## B2 RuSi
DFT-PBE results
E_f: -0.62 eV per atom
experimental value: RuSi (phase not stated): formation enthalpy -0.347 eV/atom (298 K)

## C1 N1 Ru1 Ti1 in P3m1
AM05 results
remark: doubtful: it includes the strain energy of another functional's geometry
E_f: -0.26 eV per atom

## B2 Ga1 N2 P1 in P3m1
r²SCAN+SOC results
E_f: -0.47 eV per atom

## TiTaCo6 in P-6m2
BLYP results
remark: doubtful: it includes the strain energy of another functional's geometry
E_f: -0.17 eV per atom

## Ag1 Au3 Mg4 Sb4 in P-43m
LAK results
remark: doubtful: it includes the strain energy of another functional's geometry
E_f: -0.31 eV per atom

## Hf2 Mo1 N4 Nb1 in I-4m2
DFT-r2SCAN results
E_f: -1.28 eV per atom

## Al1 Ga1 In1 P3 in P3m1
DFT-PBEsol results
E_f: -0.37 eV per atom

## Al2 Mo3 Ti3 in R32
PET-OMat-S (machine-learned potential) results
E_f: -0.27 eV per atom

## AlB2-type VB2
DFT-PBEsol results
E_f: -0.80 eV per atom
experimental value: formation enthalpy -212.1 kJ/mol (298 K, solute-solvent drop calorimetry)

## cubic antiperovskite MgCNi3
DFT-PBEsol results
E_f: -0.17 eV per atom

## BaAl4 in I4/mmm
DFT-r2SCAN results
E_f: -0.29 eV per atom
experimental value: formation enthalpy -28 kcal/mol, or -0.243 eV/atom (298 K)

## In1 Lu1 N3 Sc1 in I4mm
DFT-PBEsol results
E_f: -1.26 eV per atom